DFT results

- CaMg2P2 in P-3m1: r²SCAN+rVV10 density ρ 2.35 g cm⁻³, energy relative to competing phases -114 meV/atom, cohesive energy of the solid 3.74 eV atom⁻¹
- antifluorite Mg2Ge in Fm-3m: HSE06 hybrid DFT computed smallest valence-to-conduction band separation at the same k-point 1.75 eV, computed band gap with SOC 0.44 eV; vs lab value: smallest direct gap 1.64 eV (antifluorite, E0 transition at k = 0, tentative assignment, electroreflectance), band gap 0.54 eV (polycrystal)
- RbCu3S2 (rubidium copper sulfide) in No. 12: r2SCAN meta-GGA magnetic moment 0.00 μ_B/atom
- Cs2NiFe(CN)6 in Fm-3m, (110) surface: the study of adsorption in HSE06+D4 (starting from r²SCAN+rVV10's structures) CO adsorption energy (HSE06+D4) -0.21 eV